First-principles data

formula & symmetry & method & Heyd–Scuseria–Ernzerhof (HSE06) bulk modulus B [GPa] & HSE06 shear modulus G [GPa] & modulus of elasticity (HSE06) [GPa] & experiment \\
\hline
BeAl2O4 & Fd-3m & HSE06 & 228 & 167 & 402 & BeAl2O4 (Pnma): bulk modulus 242 GPa (high-pressure X-ray diffraction), shear modulus 160 GPa (single crystal, aggregate average of measured single-crystal elastic constants); BeAl2O4 (chrysoberyl, Pnma): Young's modulus 470 GPa (single crystal, approximate value) \\
LiCaAs & Pnma & HSE06 & 45 & 36 & 85 & - \\
Fr2 Te1 & Fm$\bar{3}$m & HSE06 & 10 & 4 & 10 & - \\
B2 Be1 O4 & Cc & HSE06 & 253 & 181 & 439 & - \\